Calculations on tetragonal AgCo2CuAl2 [P-4m2] (on the lattice of IrCo2CuAl2) with PBEsol yield a density of states within about 0.4 eV of the Fermi level of 0.978 states/eV per atom, a spin polarisation near the Fermi level of -58.71 % and a largest spin moment on one atom of 1.591 μB.
Calculations on monoclinic Ag4PdCuSn2 [Pm] (+1.5% biaxial strain in the (001) plane, other dimensions held) with vdW-DF-C09 yield a density of states within about 0.2 eV of the Fermi level of 0.300 states/eV per atom.
Calculations on FeCo3 [Pm-3m] with MEAM (force field) yield a bulk modulus of 212 GPa.
Calculations on Sc3Al2N5 [Immm] with MACE-MPA-0 (machine-learned potential) yield a volume of 10 Å³ per atom.
Calculations on rutile SnO2 [P42/mnm] with HSE06 yield a calculated smallest direct gap of 2.658 eV. As measured, SnO2 (P42/mnm) has a band gap of 3.7 eV (rutile, 0 K).
Calculations on Nb3ReS4Se4 [P3m1] (+2% biaxial strain in the (0001) plane) with LDA (remark: doubtful) yield a density of states within about 0.4 eV of the Fermi level of 0.665 states/eV per atom.
Calculations on rock-salt SrO [Fm-3m] with PBEsol yield a formation energy of -2.8 eV per atom. Measurements on it find a formation enthalpy of -592 kJ/mol (298 K, Kubaschewski thermochemical tables).
With PBE, we obtain for monoclinic LiNbO2S [Cc] a volume of 15 Å³ per atom.
Calculations on AgGaO2 [P3m1] with LDA yield a mean Fermi velocity of 1.351 10⁵ m/s.
With PBE0@PBE, we obtain for monoclinic ordered Mg0.5Cd0.25Zn0.25O [Pm] a calculated band gap of 3.5 eV.
Calculations on orthorhombic ordered Hf0.5Zr0.5N [Pmmn] (-1% biaxial strain in the (001) plane) with r²SCAN yield a lattice constant a of 3.128 Å, a lattice constant b of 5.394 Å, a lattice constant c of 5.507 Å, a density of 10.64 g/cm³, a mean distance to the nearest neighbour of 2.249 Å and a shortest distance from Hf to its first shell of neighbours of 2.238 Å.
Calculations on hexagonal V3As2Se3 [P-62m] with PET-OMat-S (machine-learned potential) (remark: not the ground state) yield a volume of 18 Å³ per atom.
With SevenNet-l3i5 (machine-learned potential), we obtain for tetragonal Pb2GaSbO6 [P4/mmm] (+1.5% uniaxial strain along [110]) an energy relative to the unstrained cell of 2.036 meV/atom and a uniaxial stress, positive in tension of 3.340 GPa.
Calculations on InAlPAs [P3m1] (+4.5% uniaxial strain along [11-20]) with PBE yield a lowest optical phonon at the zone centre (negative if imaginary) of 66.75 cm⁻¹.
With PBEsol, we obtain for wurtzite InP [P63mc] a volume of 25 Å³ per atom. In the lab, InP (F-43m) shows a volume of 25.03 Å³/atom (diffraction).
With GFN1-xTB (tight binding), we obtain for monoclinic Al7N2P3As2 [Cm] a shear modulus (Hill average) of 33.62 GPa and a Young's modulus (Hill average) of 86.96 GPa.
Calculations on monoclinic Cu2FeNiO4 [P2/c] with PBE+U yield a volume of 12 Å³ per atom.
With PET-MAD-S 1.6+D3(BJ) (machine-learned potential), we obtain for AlSb [F-43m] (+1% biaxial strain in the (111) plane) a volume of 30 Å³ per atom. When unstrained AlSb (F-43m) is measured, the volume is 28.86 Å³/atom (diffraction).
With PBEsol, we obtain for ScZnAlO4 [R3m] (+2% biaxial strain in the (0001) plane) a calculated band gap of 3.2 eV.
Calculations on monoclinic ordered TiSi0.75Ge0.25 [P2/m] (-1.2% biaxial strain in the (001) plane) with optB88-vdW yield a density of states within about 0.2 eV of the Fermi level of 0.529 states/eV per atom.
Calculations on monoclinic Rb3Mn2O2F7 [C2/c] with r²SCAN yield a largest spin moment on one atom of 2.580 μB.
With PBE+D3(BJ), we obtain for trigonal TaRe2SnSe3S5 [P3m1] a density of states within about 0.4 eV of the Fermi level of 0.590 states/eV per atom, a spin polarisation near the Fermi level of 2.41 % and a largest spin moment on one atom of 0.177 μB.
Calculations on rhombohedral ordered Ge0.25Si0.75C [R3m] with SCAN yield a density of states within about 0.2 eV of the Fermi level of 0.083 states/eV per atom.
With MACE-MPA-0+D3(BJ) (machine-learned potential), we obtain for orthorhombic Al3TaO7 [Cmmm] (remark: without LO-TO splitting) a highest zone-center phonon of 923 cm⁻¹.